According to GW (G₀W₀@PBE), half-Heusler NiTiGe (at a pressure of 12 GPa) has a theoretical energy gap of 1.05 eV.
According to LDA, half-Heusler ZrCoSb in F-43m has a formation energy from the elements of -0.80 eV per atom.
In experiments on Sn (Fd-3m) at ambient pressure, the volume is 34.19 Å³/atom (diffraction). At the LDA level, alpha-Sn in Fd-3m (at 6 GPa) shows a V/N of 30.9 Å³ per atom.
According to PET-MAD-S 1.6 (machine-learned potential), SiTaC2 in R-3m has a lowest zone-center optical phonon frequency (negative if imaginary) of 142.3 cm⁻¹.